Calculated properties

rhombohedral BaSrTl$_{2}$I$_{6}$ [R3]; DFT (PBEsol); bulk modulus B 15 GPa
tetragonal InGa$_{2}$BAs$_{4}$ [P$\bar{4}$m2]; MACE-MPA-0 (machine-learned potential); formation enthalpy -0.1 eV per atom
LiYBr4 [P2/m]; HSEsol; calculated minimum direct band gap 4.231 eV
tetragonal CuIn$_{3}$Sb$_{2}$Te$_{2}$ [P$\bar{4}$m2]; PBE0 (remark: doubtful: the run may have ended in a false, metastable or unconverged electronic or spin state); calculated band gap 0.0 eV
Ba2UP2O10 [C2/m]; r2SCAN meta-GGA; cell volume per atom 16 A^3/atom [experiment: volume = 15.35 Å³/atom (293 K, diffraction)]
β-WB [Cmcm]; HSE06 hybrid DFT; calculated band gap 0.0 eV [experiment: band gap = 0 eV (a metal, no gap)]
monoclinic LaRuSnSi [P2$_{1}$/m]; MACE-MPA-0 (machine-learned potential) (remark: without LO-TO splitting); highest phonon wavenumber at q = 0 (without LO–TO splitting) 367 cm⁻¹
La3Y2GaO9 [P3m1]; MACE-MPA-0+D3(BJ) (machine-learned potential) (remark: without LO-TO splitting); highest phonon wavenumber at q = 0 (without LO–TO splitting) 541 cm⁻¹